Calculated properties

vdW-DF2 run on rock-salt NaBr (Fm-3m) finished: elastic tensor component C33 = 42.9 GPa, elastic tensor component C44 = 10.4 GPa, elastic tensor component C66 = 10.4 GPa; vs measured: C44 = 9.9 GPa (NaCl structure, single crystal, 298 K, adiabatic, ultrasonic)
DFT-PBEsol run on triclinic potassium tetraborate (P1̄) finished: formation energy = -2.46 eV per atom; vs measured: K2B4O7 (phase not stated): formation enthalpy = -3326.3 kJ/mol (298 K)
BLYP run on C15 LuFe₂ finished: lattice parameter along the a axis = 7.232 Å; vs measured: a = 7.222 Å (C15 Cu2Mg type)
PBE+U run on ErFeO₃ orthoferrite (remark: 4f levels left out) finished: calculated energy band gap = 2.12 eV; vs measured: ErFeO3 (Pnma): band gap = 2.1 eV (nanostructure)
hybrid DFT (HSE06) run on V5Si3 (I4/mcm) finished: magnetic moment per atom = 0.00 μ_B/atom
DFT (r2SCAN) run on rock salt lanthanum nitride (Fm3̄m) finished: lattice parameter along the a axis = 5.315 Å; vs measured: a = 5.3 Å (NaCl type)
HSE06+D3 run on geversite (platinum diantimonide) finished: incompressibility = 143 GPa
DFT-PBE run on ferroelectric strontium bismuth niobate finished: formation energy = -2.29 eV per atom
optB86b-vdW run on tolbachite (copper(II) chloride) finished: mean atomic volume = 21.5 A^3/atom; vs measured: volume = 21.92 Å³/atom (diffraction)
r2SCAN+D4 run on GdAlO3 perovskite (Pnma) finished: formation energy = -3.64 eV per atom; vs measured: formation enthalpy = -1785 kJ/mol (perovskite, 298 K)
B3LYP run on orthorhombic tetrapotassium hexaniobate (Pna2₁), single point on the r2SCAN geometry finished: calculated energy band gap = 4.65 eV; vs measured: band gap = 3.3 eV
LAK run on zinc blende manganese(II) sulfide finished: spin magnetic moment of Mn = 4.24 μ_B; vs measured: ordered moment = 5 μB (β, for Mn, 4.7 K)
AM05 run on B1 lead telluride finished: incompressibility = 42 GPa; vs measured: bulk modulus = 39.76 GPa (NaCl-type, 298 K, adiabatic)
r2SCANh run on orthorhombic molybdenum borocarbide (Cmcm) finished: isotropic shear modulus = 207 GPa, polycrystalline elastic modulus E = 517 GPa, Poisson's ratio of a randomly oriented polycrystal = 0.252, elastic tensor component C11 = 587 GPa, elastic tensor component C12 = 220 GPa, elastic tensor component C13 = 223 GPa; vs measured: Young's modulus = 460 GPa (orthorhombic)
DFT-PBE run on monoclinic Ba₃V₄O₁₃ (C2/c) (remark: it relaxed far from the starting structure) finished: formation energy = -2.76 eV per atom
DFT (r2SCAN) run on ZrPt (Cmcm) finished: binding energy per atom relative to free atoms = 6.89 eV per atom
r2SCAN+rVV10 run on Li2O (Fm-3m) finished: lattice parameter along the a axis = 4.562 Å; vs measured: a = 4.619 Å (antifluorite)
DFT-PBEsol run on hexagonal RbSc(SeO₃)₂ (P6₃mc) finished: mean atomic volume = 16.6 A^3/atom; vs measured: volume = 16.57 Å³/atom (298 K, diffraction)
DFT-PBEsol run on marcasite-type chromium diantimonide finished: formation energy = 0.06 eV per atom
HSE06+D3 run on hexagonal LuCo₃B₂ (P6/mmm) finished: mean atomic volume = 10.5 A^3/atom; vs measured: volume = 10.77 Å³/atom (diffraction)
revPBE run on orthorhombic RuGa₂ (Fddd) finished: calculated smallest direct band-gap energy Eg,dir = 0.82 eV
OFR2 run on beta-gallium(II) sulfide (P6₃/mmc) finished: incompressibility = 26 GPa; vs measured: bulk modulus = 37 GPa
r2SCAN0 run on monoclinic Pb₃Bi(PO₄)₃ (Cc) finished: formation energy = -2.09 eV per atom
PBE0 run on EuGa2Se4 (Fddd) finished: mean atomic volume = 26.9 A^3/atom; vs measured: volume = 26.18 Å³/atom (diffraction)
PBE+D3 run on monoclinic KSb (P2₁/c) finished: lattice parameter along the a axis = 7.097 Å, length of lattice vector b = 6.926 Å, unit-cell edge length c = 13.257 Å, β = 115.24 degrees; vs measured: a = 7.156, b = 6.917, c = 13.355 Å (diffraction, on the paper's own axes)
BLYP run on delta-niobium nitride finished: elastic tensor component C33 = 579 GPa, elastic tensor component C44 = 67.2 GPa, elastic tensor component C66 = 67.2 GPa; vs measured: C44 = 117 GPa (295 K, neutron scattering)
rVV10 run on full-Heusler Co₂MnSi finished: mean atomic volume = 11.3 A^3/atom; vs measured: volume = 11.09 Å³/atom (diffraction)
r2SCAN0 run on NaI (Fm-3m) finished: lattice parameter along the a axis = 6.454 Å; vs measured: a = 6.46 Å (rock-salt (B1), 298 K)
LAK run on rock salt strontium sulfide finished: formation energy = -2.45 eV per atom; vs measured: formation enthalpy = -108.3 kcal/mol, or -2.348 eV/atom (298 K)
DFT (r2SCAN) run on gallium nitride (remark: the highest polar mode's) finished: Γ-point TO mode frequency = 554 cm^-1; vs measured: zone-centre TO phonon = 558.8 cm⁻¹ (wurtzite, 300 K, E1, Raman scattering)
HISS run on CdSb (Pbca), on the r2SCAN+rVV10 structure finished: calculated energy band gap = 0.72 eV; vs measured: band gap = 0.48 eV (orthorhombic)
rev-vdW-DF2 run on cubic cesium silver bismuth bromide finished: mean atomic volume = 36.0 A^3/atom